DFT results

Within r2SCAN+D4, the (10-11) face of tantalum oxide nitride (TaON) (R-3m, #166) is found to have a surface energy σ of 0.3 J/m².
sodium tin trifluoride (NaSnF3) (Pnma, #62) was studied in HSE, where its calculated VBM–CBM gap equals 4.7 eV.
The (101) face of Au1 Na2 (I4/mcm, #140) was studied in GGA-PBE, where its surface energy σ equals 0.3 J/m².
ZrNiCu2As2 (P-3m1) was studied in r²SCAN, where its volume equals 15 A^3/atom.
Within HSE06 configuration-coordinate curves (equal parabolas), with PBE+U band edges corrected to HSE06, strontium in Al8Ga28N36 is found to have a nonradiative hole capture barrier of 0.241 eV.
Within HSE, caesium aluminate (CsAlO2) (Fd-3m, #227) is found to have a calculated smallest direct gap of 6.15 eV.
The (110) face of Au2 Be1 (I4/mcm, #140) was studied in GGA-PBE, where its surface energy σ equals 1.0 J/m².
Within our DFT code (PBEsol), Si(001) + 1 Ge + 1 P + 3 H (structure 869654) is found to have an energy relative to the initial configuration of -1.84 eV.
Ca1 Ni4 Y1 (F-43m, #216) was studied in r²SCAN, where its density equals 6.71 g/cm^3, its E_compound − E_competing phases equals 26 meV/atom, its E_coh equals 4.38 eV atom⁻¹ and its total DOS at the Fermi energy equals 0.96 per eV per atom.
Within r²SCAN, Hf2 In1 O8 Sb1 (Pc, #7) is found to have a magnetic moment per atom of 0.0 μB per atom.
Zn (P-3m1) was studied in GGA-PBEsol, where its volume equals 14 A^3/atom. Experimentally, Zn (P63/mmc) has a volume of 15.21 Å³/atom (diffraction).
Within r²SCAN, the helium interstitial (He_i) in Si3 V3 W2 (P6_3/mcm, #193) is found to have a He–host binding energy for a single guest atom of -2.23 eV, an excess volume of the cell with one added He atom over the pristine cell of 3.1 Å^3 and a change in total magnetic moment of the cell on adding one He atom of 2.5 Bohr magnetons.
Within a learned potential, on slabs that it relaxed and DFT didn't, Br1 Eu2 O4 Y1 (R-3m, #166) is found to have a Wulff-averaged surface energy from slabs optimized by a machine learning interatomic potential without DFT relaxation of 0.69 J/m², a percentage area of the dominant form in the equilibrium habit, from slabs optimised with a machine-learned interatomic potential and not DFT of 52 %, a flatness of the Wulff construction from slabs optimized with a machine-learned interatomic potential and not with DFT of 1.41, a Wulff shape elongation (MLIP-relaxed slabs, no DFT relaxation) of 1 and a sphericity Ψ of the Wulff construction from slabs optimized with a machine-learned interatomic potential and not with DFT of 0.88.
Within VASP (PBEsol), GaSb:Be (N_Be = 10^19.72 cm⁻³, T_growth = 700 °C, anion share = 1) (remark: in holes, at the solubility limit) is found to have a doping limit in cm⁻³ (log10) of 20.56.
The (100) face of Cd1 I4 Pb1 (C2/m, #12) was studied in r2SCAN+rVV10, where its surface energy σ equals 0.1 J/m².
The (210) face of Ga1 Ho1 Ir1 (Pnma, #62) was studied in r²SCAN, where its surface energy σ equals 1.3 J/m².
C2 I1 P1 Sc4 (R-3m, #166) was studied in r2SCAN+rVV10, where its degree of elongation of the equilibrium particle shape equals 1.
Within r²SCAN, Al1 Ir2 Si1 (I4/mmm, #139) (remark: the magnetic order is undecided) is found to have a magnetic moment per atom of 0.0 μB per atom.
The (301) face of Pd8 Sb1 (I4/mmm, #139) was studied in RPBE, where its final-state energy EFS for CH4 dissociation (adjacent fragments, RPBE) equals 0.72 eV.
Li1 Mo1 Na1 O4 (P4_122, #91) was studied in DD-r2SCANH with spin-orbit coupling, where its difference between the lowest direct and fundamental band gaps (E_dir − Eg) in DD-r2SCANH equals 0.00 eV.
Within r²SCAN, Ba1 Pd1 Sb1 (P6_3/mmc, #194) is found to have a density of 6.69 g/cm^3, an E_compound − E_competing phases of -31 meV/atom, an E_coh of 3.91 eV atom⁻¹ and a total DOS at the Fermi energy of 0.71 per eV per atom.
Within r²SCAN, platinum monoboride (PtB) (Cmcm, #63) is found to have a volume of 11 A^3/atom. In the lab, PtB (P63/mmc) shows a volume of 9.91 Å³/atom (diffraction).
The (0001) face of Ga2 In2 S16 Sn5 (P-3m1, #164) was studied in HSE06, with the vacuum from r2SCAN+rVV10, where its E_vac − E_VBM (HSE06) equals 7.36 eV and its electron affinity χ of the lowest-energy surface calculated with HSE06 equals 6.92 eV.
The (101) face of Mg1 Pb1 (P4/mmm, #123) was studied in RPBE, where its RPBE ΔE_ads(*H) equals 0.26 eV, its RPBE Ead(CO) equals -0.17 eV and its RPBE adsorption energy of H relative to that of CO equals 0.43 eV.